crystal, symmetry, case, lab value, theory, remark, result
Ba1 Mg1 Si1, Pnma, -, -, DFT-r2SCAN, -, shear modulus (Hill average) 22.86 GPa; Young's modulus (Hill average) 56.35 GPa; Poisson's ratio (Hill average) 0.233; longitudinal speed of sound in a polycrystal 4.166 km/s; transverse speed of sound in a polycrystal 2.459 km/s
As1 B5 Bi2 P2, C2, -, -, DFT-r2SCAN, -, density 6.704 g/cm³; mean distance to the nearest neighbour 2.053 Å; lattice constant a 11.02 Å; lattice constant b 4.949 Å; lattice constant c 7.787 Å; β of the conventional cell 134.7 °
Ni5 Sc1, F-43m, -, Ni5 Sc1 (P6/mmm): volume = 12.34 Å³/atom (diffraction), PET-OMAD-S (machine-learned potential), -, volume 12 Å³/atom
C1 O1 Sc2, R-3m, -, -, DFT-HSE06, -, calculated band gap 1.3 eV
V1 Zn3, Cmcm, -, -, DFT-r2SCAN, -, formation energy 0.0 eV/atom
Au2 Cu2 Sb1 Sn1, I4mm, under biaxial strain of +2% in the (001) plane, -, DFT-HSE06, -, calculated band gap 0.0 eV
NaCdPO4, I-4, +1.5% biaxial strain in the (100) plane, unstrained NaCdPO4 (Pna21): volume = 12.71 Å³/atom (diffraction), DFT-r2SCAN, -, volume 16 Å³/atom
sodium selenate, I-42m, lattice parameters set to Na2TeO4 values, -, DFT-r2SCAN, -, mean distance to the nearest neighbour 1.863 Å; mean distance from the Se site to its 4 nearest neighbours 1.652 Å
Ga3 N1 P2, Imm2, -, -, DFT-HSE06, -, calculated smallest direct gap 1.224 eV
Pd3Si2, R-3m, -, -, DFT-PBEsol, -, bulk modulus 172 GPa
In1 Ti5, P-62m, -, -, DFT-HSE06, -, bulk modulus 125 GPa
Li2 Na1 Rb1 Te2, P4mm, -, -, DD-PBE0, -, calculated band gap 3.1 eV
As1 F1 Se5, P1, -, -, BEEF-vdW, doubtful: it relaxed to a cell whose proportions differ from the given one's by over 8%, electron effective mass 0.89 m_e
Al2 In3 P2 Sb3, R3m, +3% [1-100] uniaxial strain, -, HSEsol, -, volume 28 Å³/atom
Be1 Cd1 Se1 Te1, Pmm2, under biaxial strain of +1% in the (100) plane, -, DFT-r2SCAN, -, volume 26 Å³/atom
Hf1 O8 Ti1 Zr2, P-42m, -, -, r2SCAN+D3(BJ)-ATM, -, mean electronic relative permittivity 5.241; long-wavelength refractive index (mean over directions) 2.289; birefringence (extraordinary less ordinary index) -0.005
HgV2O6, Amm2, -, HgV2O6 (Pbca): volume = 11.81 Å³/atom (diffraction), DFT-r2SCAN, -, volume 18 Å³/atom
In2Al3As3P2, R3m, "+1% biaxial strain in the (0001) plane, other dimensions held", -, RS-DDH, -, calculated band gap 1.9 eV
S3 Se2 Te1 Zn6, P-4m2, -, -, DFT-r2SCAN, -, electron effective mass 0.16 m_e
LaAgMo2O8, I-4, +1.5% biaxial strain in the (001) plane, -, SevenNet-l3i5 (machine-learned potential), -, volume 15 Å³/atom
Ga3SeP2, Immm, -, -, DFT-HSE06, -, formation energy -0.2 eV/atom
I6 Mn1 Na2 Sn1, R3, -, -, PBEsol+DMFT, -, largest lasting moment of a d shell in the paramagnet 4.841 μB; largest instantaneous moment of a d shell 4.858 μB
MgGaPO, Pca21, -, -, DFT-r2SCAN, -, density 3.667 g/cm³; mean distance to the nearest neighbour 2.077 Å; lattice constant a 6.157 Å; lattice constant b 7.027 Å; lattice constant c 5.903 Å; mean distance from the P site to its 4 nearest neighbours 2.371 Å
Sn3HgS4, Cmmm, -, -, DFT (LDA), -, lowest optical phonon at the zone centre (negative if imaginary) 28.25 cm⁻¹